LiSb3O8 (P2_1/c, monoclinic); r²SCAN (remark: without LO-TO splitting); top optical phonon 827 cm⁻¹
CrSO4·5H2O (P-1); r2SCAN+U+rVV10 (remark: without LO-TO splitting); top optical phonon 3654 cm⁻¹
ordered TiGe1.5Si0.5 (C222_1, orthorhombic); r²SCAN (remark: without LO-TO splitting); top optical phonon 360 cm⁻¹
L12-ordered CuAu3; r²SCAN (remark: without LO-TO splitting); top optical phonon 157 cm⁻¹
Ba3CoO5 (I4/mcm, tetragonal); r2SCAN+U (remark: has imaginary modes; without LO-TO splitting); top optical phonon 707 cm⁻¹
Bi12TiO20 (I23); r²SCAN (remark: without LO-TO splitting); top optical phonon 718 cm⁻¹
MnGaIrO6 (C2/c); r2SCAN+U (remark: without LO-TO splitting); top optical phonon 687 cm⁻¹
KV5S8 (Cm, monoclinic); r²SCAN (remark: without LO-TO splitting); top optical phonon 406 cm⁻¹
Sc2RuAl3 (P6_3/mmc, hexagonal); r²SCAN (remark: without LO-TO splitting); top optical phonon 477 cm⁻¹
AgCrSnSe3 (Cmcm, orthorhombic); r²SCAN (remark: without LO-TO splitting); top optical phonon 274 cm⁻¹
Ba2Zn2B6O13 (P-1, triclinic); r²SCAN (remark: without LO-TO splitting); top optical phonon 1445 cm⁻¹
FeScTeO6 (P4_2nm, tetragonal); r2SCAN+U (remark: without LO-TO splitting); top optical phonon 782 cm⁻¹
RbY3F10 (Fm-3m, cubic); r²SCAN (remark: without LO-TO splitting); top optical phonon 491 cm⁻¹
KMnCl3 (P4/mbm, tetragonal); r2SCAN+U (remark: without LO-TO splitting); top optical phonon 270 cm⁻¹
K3Au3As2 (R-3m, rhombohedral); r2SCAN+rVV10 (remark: without LO-TO splitting); top optical phonon 227 cm⁻¹
La3AgO6 (P2/m, monoclinic); r²SCAN (remark: without LO-TO splitting); top optical phonon 602 cm⁻¹
Hg2CdSe2S (Cmc2_1, orthorhombic); r2SCAN+rVV10 (remark: without LO-TO splitting); top optical phonon 278 cm⁻¹
MgCdS2 (R-3m); r²SCAN (remark: without LO-TO splitting); top optical phonon 291 cm⁻¹
Ga2AlCrSe6 (C2/c, monoclinic); r²SCAN (remark: without LO-TO splitting); top optical phonon 310 cm⁻¹
Tl2MnSnTe4 (I-42m, tetragonal); r2SCAN+rVV10 (remark: without LO-TO splitting); top optical phonon 203 cm⁻¹
Cu2GaF6 (Pnnm, orthorhombic); r²SCAN (remark: without LO-TO splitting); top optical phonon 550 cm⁻¹
Ba3SrRu2O9 (C2/c, monoclinic); r²SCAN (remark: without LO-TO splitting); top optical phonon 778 cm⁻¹
dugganite-type Pb3Zn3V2TeO14; r²SCAN (remark: without LO-TO splitting); top optical phonon 865 cm⁻¹
CaIrO3-type Fe2O3; r2SCAN+U (remark: without LO-TO splitting); top optical phonon 625 cm⁻¹ [experimental value: Fe2O3 (corundum-type alpha, R-3c): highest zone-centre phonon 614 cm⁻¹ (powder, Raman)]